DFT results

Hg₂PdPtTe₄ (space group P3̄m1, #164)
functional: r2SCAN meta-GGA
computed bandgap energy: 0.00 eV

NaLiMnO₂ (space group P4̄m2, #115)
functional: HSE06 hybrid DFT
computed bandgap energy: 2.10 eV

NaLiGeO₃ (space group P2₁, #4)
functional: HSE06 hybrid DFT
computed bandgap energy: 5.29 eV

LiCuSnBr6 (space group R3)
functional: HSEsol
computed bandgap energy: 1.79 eV

NaScW2O8 (space group C2/c)
functional: HSE06 hybrid DFT
computed bandgap energy: 4.73 eV

monoclinic NaSbS₂
functional: r2SCAN meta-GGA
computed bandgap energy: 1.19 eV
experimental value: band gap = 1.73 eV (monoclinic, powder, 300 K, UV-Vis diffuse reflectance)

Ba2BiInTe5 (space group Cmc21)
functional: HSE06 hybrid DFT
computed bandgap energy: 1.39 eV

AgCr₂Se₃Cl (space group Ima2, #46)
functional: r2SCAN meta-GGA
computed bandgap energy: 0.56 eV

Te (space group P6/mmm, #191)
functional: DFT (PBE)
computed bandgap energy: 0.00 eV
experimental value: Te (trigonal): band gap = 0.33 eV (300 K, direct)

beta-NbON
functional: DD-r²SCANH with spin-orbit coupling
computed bandgap energy: 2.75 eV
experimental value: NbON (P21/c): band gap = 2.1 eV (film)

Rb2FeF4 (space group I4/mmm)
functional: HSE06 hybrid DFT
computed bandgap energy: 3.52 eV

K₃TmV₂O₈ (space group P3̄m1, #164)
functional: HSE06 hybrid DFT
remark: 4f levels left out
computed bandgap energy: 4.98 eV

Sc₂ZrO₄S (space group P6₃/mmc, #194)
functional: DFT (PBE)
computed bandgap energy: 2.45 eV

K₂Lu₂Bi₂F (space group I4/mmm, #139)
functional: r2SCAN meta-GGA
computed bandgap energy: 0.00 eV

Tl₂HfSnSe₄ (space group C2/c, #15)
functional: r²SCAN+rVV10
computed bandgap energy: 0.76 eV

PbS2O7 (space group C2/c)
functional: r²SCAN+rVV10
computed bandgap energy: 4.89 eV

Na₂InBi (space group Fm3̄m, #225)
functional: r2SCAN meta-GGA
computed bandgap energy: 0.00 eV

beta-Na₃SbS₄
functional: G0W0 with spin-orbit coupling
computed bandgap energy: 3.85 eV

FeBe₄Zn (space group F4̄3m, #216)
functional: r2SCAN meta-GGA
computed bandgap energy: 0.00 eV

spinel ZnSc₂S₄
functional: HSE06 hybrid DFT
computed bandgap energy: 1.53 eV
experimental value: optical gap = 2.1 eV (at 300 K, by optical measurement)

LiBrO4 (space group P2/c)
functional: HSE06 hybrid DFT
computed bandgap energy: 1.92 eV

LiVO3 (space group Cmce)
functional: HSE06 hybrid DFT
computed bandgap energy: 4.60 eV
experimental value: LiVO3 (C2/c): band gap = 3.1 eV (powder, 295 K, diffuse reflectance)

CsCuBr3 (space group Pm-3m)
functional: r2SCAN meta-GGA
computed bandgap energy: 0.00 eV
experimental value: CsCuBr3 (orthorhombic, face-sharing octahedral dimers, C2221): band gap = 1.8 eV (powder, 300 K, diffuse reflectance UV-Vis)

Tl₃PS₄ (space group P6₃, #173)
functional: HSE06 hybrid DFT
computed bandgap energy: 2.84 eV
experimental value: Tl3PS4 (Pnma): band gap = 2.2 eV (from P K emission and absorption edges, error 0.3 eV, X-ray emission and absorption)